DFT results

Task: estimate the rev-vdW-DF2 result for Ge1 S1 (#63).
Answer: average volume per atom 20 A^3/atom
In the lab, Ge1 S1 (Pnma) shows a volume of 20.54 Å³/atom (diffraction).

Task: estimate the GFN1-xTB (tight binding) result for ordered Si0.5Ge0.5 (#53).
Answer: bulk modulus B 79 GPa

Task: estimate the PBE result for RbGeBr2I (P4/mmm).
Answer: average volume per atom 37 A^3/atom

Q: What does PBEsol give for In1 Li1 O4 Sn1 (#26) (remark: doubtful)?
A: The direction-averaged hole mass mh (harmonic mean) is 2.501 m0.

Task: estimate the PBEsol result for CdGeP2 (R3m) (-1.5% biaxial strain in the (0001) plane).
Answer: out-of-plane strain normal to (0001) 1.075 %

Q: What does PBEsol give for NbZr2O6 (I4/mmm) (+3.6% biaxial strain in the (110) plane)?
A: The DOS near EF (about ±0.2 eV) is 0.547 states/eV per atom, the strain energy per atom is 46.83 meV/atom and the average of the two in-plane principal stresses (tension taken as positive) is 18.93 GPa.

Q: What does PBEsol give for ordered In0.5Al0.5N (#156) (on the lattice of InGaN2) (remark: without LO-TO splitting)?
A: The top zone-centre optical mode is 720 cm^-1.

Q: What does r2SCAN+D3(BJ)-ATM give for As2 In4 N1 P1 (#1) (P1 order with 58% unlike pairs) (remark: doubtful: it includes the strain energy of another functional's geometry)?
A: The E_f is -0.2 eV/atom.

Task: estimate the r2SCAN result for Ba2 Hf1 O6 Pb1 (#123) (-2.4% uniaxial strain along [001]) (remark: doubtful).
Answer: longest O–neighbour distance in the first coordination sphere 2.128 Å

Task: estimate the PET-MAD-S 1.6 (machine-learned potential) result for MgCd2ZnS4 (P3m1) (-2.4% uniaxial strain along [11-20]).
Answer: strain energy per atom 2.512 meV/atom and tension-positive uniaxial stress -1.421 GPa

Task: estimate the SevenNet-0 (machine-learned potential) result for Ag1 Au1 Mg1 Sn1 (#216) (at 4.5 GPa).
Answer: average volume per atom 19 A^3/atom

Task: estimate the Stillinger-Weber (force field) result for ordered Hg0.5Zn0.5S (#186) (remark: without LO-TO splitting).
Answer: top zone-centre optical mode 449 cm^-1

Task: estimate the GFN1-xTB (tight binding) result for CSi9 (I-4m2).
Answer: average volume per atom 19 A^3/atom

Task: estimate the PBE result for Fe5 Pt2 Ru1 (#65).
Answer: E_f 0.0 eV/atom

Task: estimate the PBE result for TaWSe2Te2 (P-6m2) (at 6 GPa).
Answer: computed energy gap 0.0 eV

Task: estimate the MACE-MPA-0 (machine-learned potential) result for Cu3 Sn2 V3 (#187).
Answer: arithmetic mean of the Voigt and Reuss shear moduli 43.83 GPa, Young's modulus (Voigt–Reuss–Hill average) 116.2 GPa, stiffness matrix element C11 170.3 GPa, stiffness matrix element C12 96.41 GPa, stiffness matrix element C13 66.20 GPa and stiffness matrix element C33 202.9 GPa